DFT results

RbVF3 (P63mc) by r2SCAN+U → maximum local magnetic moment 2.21 Bohr magnetons, saturation magnetization 0.00 T, energy by which FM order is favored over the best competing order -115 meV per magnetic atom
Cs3AuSn4 (Pmmn) by GGA-PBE → crystal density 4.92 g/cm^3, formation energy with respect to competing phases -63 meV atom⁻¹, cohesive energy per atom 2.60 eV atom⁻¹
α-Eu₂GeS₄ by r²SCAN → mean atomic volume 25.8 A^3/atom [measured: Eu2GeS4 (P21/m): volume 24.56 Å³/atom (diffraction)]
tetragonal RbTeF₅ (I4mm, tetragonal) by PBE0 → calculated direct band gap 7.67 eV, crystal density 2.42 g/cm^3, formation energy with respect to competing phases 41 meV atom⁻¹
triclinic ordered ReSe₁.₅S₀.₅ (P-1, triclinic) by r2SCAN+rVV10 → mean atomic volume 20.4 A^3/atom
trigonal Co₂AlSi₂ (P-3m1, trigonal), spin-paired calculation by r²SCAN → crystal density 5.53 g/cm^3, cohesive energy per atom 4.94 eV atom⁻¹, electronic DOS g(E_F) 0.258 per eV per atom
monoclinic PbPS₃ (P2₁/c, monoclinic) by GGA-PBE → crystal density 4.52 g/cm^3, formation energy with respect to competing phases -30 meV atom⁻¹, cohesive energy per atom 3.56 eV atom⁻¹ [measured: density 4.79 g/cm³ (monoclinic, single crystal, X-ray)]
tetragonal Ca₄SbPO (I4mm, tetragonal) by diffusion Monte Carlo on cohesion (with LDA's fixed nodes) → DMC cohesive energy 4.01 eV atom⁻¹
RbSrCoH6 (P63mc) by GGA-PBE → mean atomic volume 12.4 A^3/atom
trigonal Cs₄Au₆S₅ (P31m, trigonal) by HSE06 → calculated direct band gap 3.16 eV
monoclinic Ca₅Si₂N₆ (Cm, monoclinic) by r²SCAN → formation energy with respect to competing phases 12 meV atom⁻¹
orthorhombic Zn₄Si₂O₇(OH)₂·H₂O (Imm2, orthorhombic) by GGA-PBE → mean atomic volume 12.0 A^3/atom [measured: volume 11.46 Å³/atom (70 K, diffraction)]